Compound & Space group & Case & Theory & Remark & Result & measured \\
\hline
Hf$_{2}$ZrSnSe$_{8}$ & P2/m, No. 10 & neutral Se vacancy ($\mathrm{V_{Se}}$) (site 4 of 4), simulation box of 24 atoms & HSE06+D3(BJ) & - & DOS near E$_{F}$ (about ±0.4 eV) 0.276 states/eV per atom & - \\
Zr$_{2}$Ta$_{2}$Rh & I4/mmm, No. 139 & - & r2SCAN+D3(BJ)+SOC & - & V/N 18.4 A^3/atom & - \\
U$_{3}$PdPt$_{2}$In$_{3}$ & P-6, No. 174 & - & MACE-MPA-0 (machine-learned potential) & - & V/N 21.9 A^3/atom & - \\
paratellurite (TeO$_{2}$) & - & - & HSE03 & - & theoretical E$_{g}$ 3.92 eV & optical gap 3.75 eV (α) \\
Pd$_{2}$Ni$_{2}$AgIn$_{5}$ & P3m1, No. 156 & neutral Ni vacancy ($\mathrm{V_{Ni}}$) (site 2 of 2), vs. pure elements, 30 atoms/cell & MACE-MPA-0 (machine-learned potential) & - & defect formation energy 0.31 eV & - \\
beta-V$_{2}$O$_{5}$ & - & K at the vanadium position ($\mathrm{K_{V}}$) (9-fold site), 1 out of 8 & HSE06+D3(BJ) & doubtful & theoretical maximum gap around the Fermi energy 1.361 eV & undoped V2O5 (orthorhombic alpha-V2O5, Pmmn): optical gap 2.47 eV (powder, UV-Vis absorption) \\
Ca$_{2}$BiSbO$_{6}$ & R-3, No. 148 & As at the Sb position ($\mathrm{As_{Sb}}$), 1 out of 4 & DFT (r2SCAN) & - & substitution energy E$_{sub}$ 1.27 eV & - \\
CdZn$_{2}$STe$_{2}$ & P3m1, No. 156 & (11-20) slab, t$_{film}$ = 4.2 Å & PBEsol+D3(BJ) & doubtful: it includes the strain energy of another functional's geometry & surface energy per unit area 0.53 J/m^2 & - \\
TaWGeSi3 & P4mm & neutral Si-on-Ge antisite, 24-atom cell & hybrid DFT (HSE06) & - & DOS near E$_{F}$ (about ±0.4 eV) 0.188 states/eV per atom & - \\
orthorhombic RaMnN₃ & No. 63 & Vac_Mn⁰, 30-atom supercell & DFT (PBEsol) & - & average outward relaxation of the first-neighbor shell around the defect 0.389 angstrom; largest atomic shift in the host crystal 0.618 angstrom & - \\
TiVO$_{4}$ & P2$_{1}$/m, No. 11 & - & mBEEF & - & theoretical E$_{g}$ 0.79 eV & - \\
KNaTlPO$_{4}$ & I-4, No. 82 & - & MN12-SX & - & theoretical E$_{g}$ 4.78 eV & - \\
TiPdNiAl & F-43m, No. 216 & (110) slab, t$_{film}$ = 12.8 Å & DFT (r2SCAN) & - & surface energy per unit area 1.72 J/m^2 & - \\
TiTa2WN4 & P3m1 & - & hybrid DFT (HSE06) & - & DOS near E$_{F}$ (about ±0.4 eV) 0.171 states/eV per atom & - \\
Al$_{2}$GeTe & I-42d, No. 122 & - & hybrid DFT (HSE06) & - & enthalpy of formation -0.28 eV per atom & - \\
Zr4C2SbS & P-6m2 & (11-20) surface, 5.1 Å film & vdW-DF2 & doubtful: it includes the strain energy of another functional's geometry & surface energy per unit area 1.61 J/m^2 & - \\